Formula; Space group; System; Functional; Remark; Result; observed
AuGaNi2; P4/mmm; biaxial ε∥ = -1.2%, (001) plane; HSE06; -; lowest zone-center optical phonon frequency (negative if imaginary) 90.19 cm^-1; -
CdLiO2Rb; C2/m; -; PBEsol; -; "lowest zone-center optical phonon frequency (negative if imaginary) 49.03 cm^-1; direction-averaged optical dielectric constant 3.938; polarization-averaged long-wavelength refractive index 1.984"; -
C2PV4Zn; P-6m2; -; r²SCAN; -; intrinsic resistivity at 300 K 32.6 uOhm cm; -
HfNbSi; Ima2; at the lattice parameters of HfWSi; revTPSS; -; electronic DOS in a window of about ±0.2 eV centered on the Fermi energy 0.547 states/eV per atom; -
CuLuSe2; P3m1; at the lattice parameters of CuGaSe2; HSE06; without LO-TO splitting; ω_max(Γ) 238 cm^-1; -
AlPSSe3; P1; -; OFR2; -; ΔEf -0.46 eV atom⁻¹; -
ordered In0.5Ga0.5P0.5Sb0.5; P3m1; -; LDA; -; lowest zone-center optical phonon frequency (negative if imaginary) 43.71 cm^-1; -
I6PbTlY; P312; -; PBEsol; -; ΔEf -1.16 eV atom⁻¹; -
TeO3; R-3c; +1.6% biaxial strain in the (10-10) plane, other dimensions held; PBEsol; -; lowest zone-center optical phonon frequency (negative if imaginary) 189.6 cm^-1; -
ordered Mg0.25Cd0.75O; Cmmm; -; r2SCAN+D3(BJ); -; calculated band-gap energy 0.48 eV; -
GeRhRuTi; F-43m; -; r²SCAN; -; ΔEf -0.68 eV atom⁻¹; -
Sr2In; I4/mmm; -; rev-vdW-DF2; -; "electronic DOS in a window of about ±0.2 eV centered on the Fermi energy 0.803 states/eV per atom; mean Fermi velocity ⟨vF⟩ 4.543 10⁵ m/s"; -
ordered Sn0.75Ge0.25Te; R3m; -; LDA; -; "enthalpy of mixing ΔH_mix from the R3m end members GeTe and SnTe 17.63 meV atom⁻¹; maximum phonon frequency at Γ (simulation cell) 120.3 cm^-1"; -
VMo3; Fm-3m; -; PBEsol; -; B0 263 GPa; -
Ca3Cu2Zn2P4; P-3m1; -1.5% uniaxial strain along [0001]; r²SCAN; -; "unit-cell edge length a 4.024 Å; c lattice constant 14.46 Å; mass density 4.112 g/cm^3; ⟨dNN⟩ 2.531 Å; minimum distance from Zn to its nearest neighbors 2.424 Å; maximum distance from Zn to its first-shell neighbors 2.499 Å"; unstrained Ca3Cu2Zn2P4 (P-3m1): a = 4.034, c = 14.604 Å (diffraction)
MnNb10Re; I4/mmm; -; MACE-MPA-0 (machine-learned potential); without LO-TO splitting; ω_max(Γ) 239 cm^-1; -